First-principles data

TASK predicts that B7N5P2 [#160] has a DOS near EF (about ±0.4 eV) of 0.048 states/eV per atom.
PET-OMat-S (machine-learned potential) gives a neutral Fe-site vacancy (next to 4 Fe and 4 Mn) in MnFe2Al [#216] (32-atom supercell, referenced to the pure elements) a defect formation energy of 1.65 eV.
rVV10 predicts that a freestanding sheet of MgI2 [#156] (1 ML) has an energy of cleavage of 0.25 J/m².
rVV10 gives a sheet of In3Ga5Se4S4 [Pm] (2 layers) (remark: doubtful) an IP of 5.74 eV.
HSE12 gives a freestanding sheet of WMoS2Se2 [#26] (1 ML) a calculated smallest direct gap of 2.233 eV. Measurements on WMoS2Se2 (alloy, P63/mmc) find an optical gap of 1.74 eV (nanostructure, UV-Vis absorbance).
PBEsol gives Mg2Cd4Zn2PTe7 [Cm] (far pair) (remark: doubtful: the reference from which the result counts may be unsound) an E(pair) − E(isolated defects) of 0.013 eV.
GAM predicts that neutral P on the S site in a sheet of YZnPS (32 atoms/cell) has a work function of 5.99 eV.
HSE06 gives Mg2CdHgSe4 [#121] a calculated largest energy gap near the Fermi level of 1.958 eV and a calculated HOMO-LUMO energy gap ΔEHL of 1.958 eV.
r²SCAN gives the (11-20) surface of AcTlSe2 [R-3m] (9.0 Å film) an IP of 4.43 eV.
HSE06 predicts that a neutral Cu-site vacancy (site 4 of 5) in Au3Cu5Sn8 [#156] (48-atom supercell, referenced to the pure elements) (remark: doubtful: it includes the strain energy of another functional's geometry) has a defect formation energy of 0.44 eV.
MACE-MPA-0 (machine-learned potential) predicts that Ru substituting for Pb in rock-salt PbTe [Fm-3m] (1 in 16) has a substitution energy E_sub of 2.35 eV.
HISS predicts that C on the O site in corundum-type Ti2O3 (1 in every 24 substituted) (remark: doubtful: the cell isn't fully relaxed) has a DOS near EF (about ±0.4 eV) of 0.005 states/eV per atom.
HSE06 predicts that As on the Te site (next to 3 Hf) in a sheet of Hf3TiTe8 (1 in every 24 substituted) (remark: doubtful: it includes the strain energy of another functional's geometry) has a substitution energy E_sub of 0.73 eV.
HSE06 predicts that the (110) WCu4Al3 surface [#123] (t_film = 5.8 Å) (remark: doubtful: it includes the strain energy of another functional's geometry) has a surface energy of 1.41 J/m².
rVV10 predicts that SnPt2STe5 [Cm] has a DOS near EF (about ±0.4 eV) of 0.396 states/eV per atom.
r²SCAN predicts that Mg substituting for Li in LiBeSb [Cmc21] (1 in 8) has a calculated largest energy gap near the Fermi level of 0.522 eV and a calculated HOMO-LUMO energy gap ΔEHL of 0.000 eV.
HSE06 predicts that the (001) B19 VPt surface (t_film = 4.7 Å) has a calculated Eg of 0.00 eV.
r2SCAN+SOC gives a sheet of PdZrWSe6 [Cm] (2 layers) a DOS near EF (about ±0.2 eV) of 0.237 states/eV per atom.
HSE06 predicts that the (100) surface of MnRh2Sb [I4/mmm] (8.2 Å film) (remark: doubtful: it includes the strain energy of another functional's geometry) has a surface energy of 1.39 J/m².
r²SCAN gives NaInP [P-1] a volume of 25.2 Å3/atom.
MN15-L gives Mg4SnS3Te2 [#8] an absorption edge at α = 10 μm⁻¹ of 2.248 eV, a reflectivity at 589 nm of 32.51 %, a refractive index at 589 nm of 3.651, an optical extinction coefficient at a wavelength of 589 nm of 0.086, a refractive index at 193 nm of 2.156 and an optical extinction coefficient at a wavelength of 193 nm of 2.076.
PBEsol gives the (100) Ta4WC5 surface [#12] (t_film = 9.0 Å) a work function of 4.31 eV.
mBEEF gives the (001) Mg2Y surface [#141] (t_film = 13.8 Å) a DOS near EF (about ±0.2 eV) of 0.930 states/eV per atom.
WC gives BiSb3O2S4 [#8] a formation energy of -0.69 eV atom⁻¹.